First-principles data

HfSiC2 (space group R3m) was studied in PET-OMat-S (machine-learned potential), where its elastic constant C44 equals 21.94 GPa, its Poisson's ratio (Hill average) equals 0.347, its longitudinal speed of sound in a polycrystal equals 5.687 km/s, its transverse speed of sound in a polycrystal equals 2.755 km/s and its elastic Debye temperature equals 388.5 K. Within DFT-r2SCAN, Hg2AsF (space group R3m) (at 10 GPa) is found to have a density of states within about 0.2 eV of the Fermi level of 0.223 states/eV per atom and a mean Fermi velocity of 6.731 10⁵ m/s. Within LAK, SrAl2ZrO6 (space group R32) is found to have a calculated smallest direct gap of 4.013 eV. ordered Ge0.5Sn0.5O (space group P4mm) was studied in DFT (LDA), where its volume equals 15 Å³/atom. Within DFT-PBE, an isolated sheet of VReS4 (+1.5% uniaxial strain along a shortest lattice vector) is found to have a transverse strain in the plane of -0.345 %. Within DFT-PBE, ordered Hf0.25Ti0.75Ge0.5Si1.5 (space group P2) (+1.5% biaxial strain in the (001) plane, other dimensions held) is found to have a calculated band gap of 0.0 eV. Within LAK, AlV2O4 (space group Fd-3m) is found to have a density of states within about 0.4 eV of the Fermi level of 0.440 states/eV per atom, a spin polarisation near the Fermi level of 99.97 % and a largest spin moment on one atom of 2.241 μB. Within DFT-PBEsol, cubic strontium titanate is found to have a lowest optical phonon at the zone centre (negative if imaginary) of -73.00 cm⁻¹ and a mean electronic relative permittivity of 6.303. Experiment gives it an electronic permittivity of 6.1 (from refractive index squared). Within DFT-PBEsol, ZrSnO4 (space group P-4m2) is found to have a formation energy of -2.6 eV/atom. PtCu2Al3 (space group P4/mmm) was studied in EAM (force field) (remark: without LO-TO splitting), where its highest zone-center phonon frequency equals 288 cm-1. Within HSE06@PBE, KMgAs (space group P4/nmm) (-3% biaxial strain in the (100) plane) is found to have a calculated smallest direct gap of 1.954 eV. YbMg2SbBi (space group P3m1) (-2.25% uniaxial strain along [0001], other dimensions held) was studied in SevenNet-l3i5 (machine-learned potential) (remark: without LO-TO splitting), where its highest zone-center phonon frequency equals 214 cm-1. Pt2Zn3 (space group P6_3/mmc) was studied in DFT-PBEsol, where its formation energy equals -0.2 eV/atom. Within GFN1-xTB (tight binding), ordered Ga0.5Al0.5P0.5As0.5 (space group P3m1) (-1% biaxial strain in the (0001) plane) is found to have an energy relative to the unstrained cell of 1.960 meV/atom and a mean in-plane stress, positive in tension of -1.448 GPa. Pb2SnS2Se (space group Imm2) was studied in DFT-PBEsol, where its longest distance from S to its first shell of neighbours equals 2.967 Å. Within PET-MAD-S 1.6+D3(BJ) (machine-learned potential), greenockite (cadmium sulfide) is found to have a volume of 25 Å³/atom. Measurements on it find a volume of 25.12 Å³/atom (diffraction). FePtPdNi (space group Pmmm) (+2% biaxial strain in the (001) plane) was studied in DFT-PBE, where its density of states within about 0.2 eV of the Fermi level equals 0.891 states/eV per atom, its mean Fermi velocity equals 2.870 10⁵ m/s, its spin polarisation near the Fermi level equals -58.33 %, its largest spin moment on one atom equals 3.203 μB, its energy relative to the unstrained cell equals 7.755 meV/atom and its mean in-plane stress, positive in tension equals 4.381 GPa. Within r2SCAN+rVV10, CrNbS4 (space group P-6m2) (remark: doubtful) is found to have a volume of 18 Å³/atom. ordered ScGe0.5Si0.5 (space group Amm2) (+0.5% biaxial strain in the (001) plane) was studied in DFT-PBEsol, where its lattice constant a equals 3.705 Å, its lattice constant b equals 3.984 Å, its lattice constant c equals 9.898 Å, its density equals 4.333 g/cm³, its mean distance to the nearest neighbour equals 2.626 Å and its shortest distance from Sc to its first shell of neighbours equals 2.727 Å. RuO4 (space group C2/c) (at 4 GPa) was studied in r2SCAN+rVV10, where its mean electron effective mass equals 2.97 m_e. Within DFT-PBEsol, K2Li2OI2 (space group I4/mmm) is found to have a formation energy of -1.4 eV/atom. Within PET-OMAD-S (machine-learned potential), LuPtBi (space group P4_2/mmc) is found to have an energy relative to the F-43m order of 260.7 meV/atom. Within DFT-r2SCAN, MnFe2Ni9 (space group P-3m1) is found to have a density of states within about 0.4 eV of the Fermi level of 0.544 states/eV per atom, a spin polarisation near the Fermi level of -45.68 % and a largest spin moment on one atom of 3.595 μB. Within CHGNet 0.3.0 (machine-learned potential), hcp Pd (space group P63/mmc) is found to have a volume of 15 Å³/atom. Experiment gives Pd (Fm-3m) a volume of 14.71 Å³/atom (diffraction).